{"compound": "SnZrS3 (010)", "space_group": "Pnma, no. 62", "system": "5.5 Å thick film", "method": "HSE06", "calculated min. direct gap [eV]": 2.469, "observed": "bulk SnZrS3 (Pnma): band gap = 1.16 eV (powder, optical measurement)"}
{"compound": "Mg2PbS3", "space_group": "P-3m1", "system": "(11-20) surface, 9.5 Å film", "method": "HISS", "calculated min. direct gap [eV]": 1.744}
{"compound": "SrAuP (100)", "space_group": "Cmc21, no. 36", "system": "12.0 Å thick film", "method": "r2SCAN", "calculated min. direct gap [eV]": 0.745}
{"compound": "AgInP2Se6", "space_group": "P-31c, no. 163", "method": "LDA", "calculated min. direct gap [eV]": 0.635}
{"compound": "cadmium monoxide (0001)", "space_group": "P63/mmc, no. 194", "system": "7.1 Å thick film", "method": "r2SCAN+rVV10", "calculated min. direct gap [eV]": 0.781, "observed": "CdO (Fm-3m): smallest direct gap = 2.22 eV (polycrystal, optical, degenerate n-type, annealed at 800 C, Burstein shifted, photocurrent spectroscopy)"}
{"compound": "ordered Cd0.2Zn0.8O (100)", "space_group": "I-4, no. 82", "system": "3.7 Å thick film", "method": "HSE06", "calculated min. direct gap [eV]": 2.772}
{"compound": "Rb2MgCdF6", "space_group": "Fm-3m", "system": "(110) surface, 11.9 Å film", "method": "HSE12s", "calculated min. direct gap [eV]": 5.474}
{"compound": "BiSF", "space_group": "Pnma, no. 62", "system": "two-dimensional (2D) nanosheet, 2 ML", "method": "HISS+SOC", "calculated min. direct gap [eV]": 2.617}
{"compound": "Ca2CdSb2", "space_group": "Pnma", "system": "(001) surface, 8.7 Å film", "method": "HSE03", "calculated min. direct gap [eV]": 0.844}
{"compound": "Sr6SeTe5 (010)", "space_group": "C2/m, no. 12", "system": "13.9 Å thick film", "method": "HSE12s", "calculated min. direct gap [eV]": 2.327}
{"compound": "Pb3TeO4I2 (010)", "space_group": "Amm2, no. 38", "system": "8.6 Å thick film", "method": "r2SCAN+rVV10", "calculated min. direct gap [eV]": 1.450}
{"compound": "Mg2CdZn2Se5", "space_group": "Imm2, no. 44", "method": "r2SCAN+D3(BJ)", "calculated min. direct gap [eV]": 1.947}
{"compound": "gamma-indium(II) selenide", "space_group": "R3m, no. 160", "system": "two-dimensional (2D) nanosheet, 2 ML", "method": "HSE06@PBE", "calculated min. direct gap [eV]": 1.738, "observed": "bulk InSe (rhombohedral, R3m): smallest direct gap = 1.35 eV"}
{"compound": "arsenious oxide", "space_group": "C2, no. 5", "system": "two-dimensional (2D) nanosheet, 4 ML", "method": "BEEF-vdW", "calculated min. direct gap [eV]": 4.178, "observed": "bulk As2O3 (monoclinic, P21/c): band gap = 4.0 eV"}
{"compound": "HfZrS3Se", "space_group": "C2/m, no. 12", "system": "two-dimensional (2D) nanosheet, 1L nanosheet", "method": "HSE06+D3", "calculated min. direct gap [eV]": 1.676}
{"compound": "YHBrI", "space_group": "P63mc", "system": "sheet, 2 layers", "method": "HSE06+D3", "calculated min. direct gap [eV]": 4.282}